First-principles data

Hg2ZnTe3 in C2, -1% biaxial strain in the (001) plane by GGA-PBE (remark: doubtful) → b-axis length 4.867 Å
tetragonal Hf4CN2 in I-4m2, under uniaxial strain of -2.25% in the [110] direction by r²SCAN → mean atomic volume 13.4 Å³ per atom
AgAl in R-3m, started as R-3m by GGA-PBE → E_form -0.05 eV per atom
HfFeGe in P-62m by SevenNet-0 (machine-learned potential) → mean atomic volume 15.3 Å³ per atom
cubic PdHf2 in Fm-3m by GGA-PBE → ρ 11.45 g cm⁻³, mean nearest-neighbour (NN) spacing 2.795 Å, cell length a 6.455 Å, mean bond length between the Hf site and its 4 nearest neighbours 2.795 Å
tetragonal HfZr2GeO8 in P-4m2, under 8 GPa by GGA-PBEsol → calculated minimum vertical band gap 1.253 eV
trigonal InGaAs2N4 in P3m1 by r²SCAN → electronic density of states near the Fermi level (within about 0.2 eV) 0.113 states/eV per atom
monoclinic SiGeAs2O in P21 by r²SCAN → mean atomic volume 21.0 Å³ per atom
10H-SiC in P3m1, +2.4% biaxial strain in the (0001) plane by GFN1-xTB (tight binding) → mean atomic volume 11.7 Å³ per atom; vs experiment: unstrained SiC (P3m1): volume = 10.34 Å³/atom (diffraction)
tetragonal TaP in I41md by PET-OMat-S (machine-learned potential) → mean atomic volume 15.9 Å³ per atom
CdSnO3 in C2/m, -2.4% biaxial strain in the (100) plane by GGA-PBEsol → electron band mass 0.18 m_e
cubic Mg4OsN4 in P-43m by LAK (remark: doubtful: it includes the strain energy of another functional's geometry) → E_form 0.01 eV per atom
trigonal HfSiC2 in P3m1 by AM05 (remark: doubtful: it includes the strain energy of another functional's geometry) → E_form -0.08 eV per atom
hexagonal Ga3AlB2P6 in P-6m2 by DFT-LDA → electronic density of states near the Fermi level (within about 0.4 eV) 0.331 states/eV per atom
hexagonal SiO2 in P6222, [11-20]–[1-100] shear strain: +1.5% by HSE06@PBE → calculated band gap Eg 7.37 eV; vs experiment: SiO2 (P3221): optical gap = 8.5 eV (the onset of absorption, not the exciton's peak, at 80 K, by optical absorption, on a single crystal)
2H-WTe2 in P63/mmc by r2SCAN+rVV10 → C33 44.15 GPa, C44 19.24 GPa, νH 0.185
scotlandite (PbSO3), under uniaxial strain of +1% in the [001] direction by GGA-PBEsol → longest S bond length in the first coordination shell 1.544 Å, mean transverse normal strain -0.219 %
Hf9W4S in P63/mmc, -1% biaxial strain in the (0001) plane by GGA-PBEsol → strain along the (0001) plane normal 0.956 %
rhombohedral Cu3TaSe3S in R3m, (11-20) in-plane biaxial strain of +1.5% by GGA-PBEsol → strain energy per atom 2.113 meV atom⁻¹, average in-plane normal stress (+ tensile, − compressive) 1.154 GPa
GeS, sheet, on the lattice of GeSe by DFT-LDA → conduction band minimum below the vacuum level 3.73 eV
hexagonal Ge2Sb2Te5, -2.4% (0001) biaxial strain, out-of-plane dimension fixed by DFT-LDA → lowest zone-center optical phonon frequency (negative if imaginary) 36.62 cm^-1
zinc blende CdSe by GGA-PBEsol → cell length a 6.084 Å, ρ 5.644 g cm⁻³, mean nearest-neighbour (NN) spacing 2.635 Å; vs experiment: a = 6.052 Å (cubic), density = 5.66 g/cm³ (zinc blende)
MgGeN2 in P3m1, -0.5% biaxial strain in the (0001) plane by GGA-PBE → cell length a 3.228 Å, cell length c 5.421 Å, ρ 4.242 g cm⁻³, mean nearest-neighbour (NN) spacing 1.889 Å, shortest N–X distance (X in the first shell) 1.773 Å, longest N bond length in the first coordination shell 2.168 Å; vs experiment: unstrained MgGeN2 (Pna21): density = 4.41 g/cm³ (X-ray density, X-ray powder diffraction)
SnSb2Se2Te2, 2D slab by DFT-LDA (remark: doubtful: the gap is so narrow that the bands may be crossed or inverted) → calculated band gap Eg 0.14 eV